Simulation summary

Tl6TeO12 (R-3) | r2SCAN+rVV10 | mean atomic volume: 13 A^3/atom; vs experiment: volume = 13.32 Å³/atom (diffraction)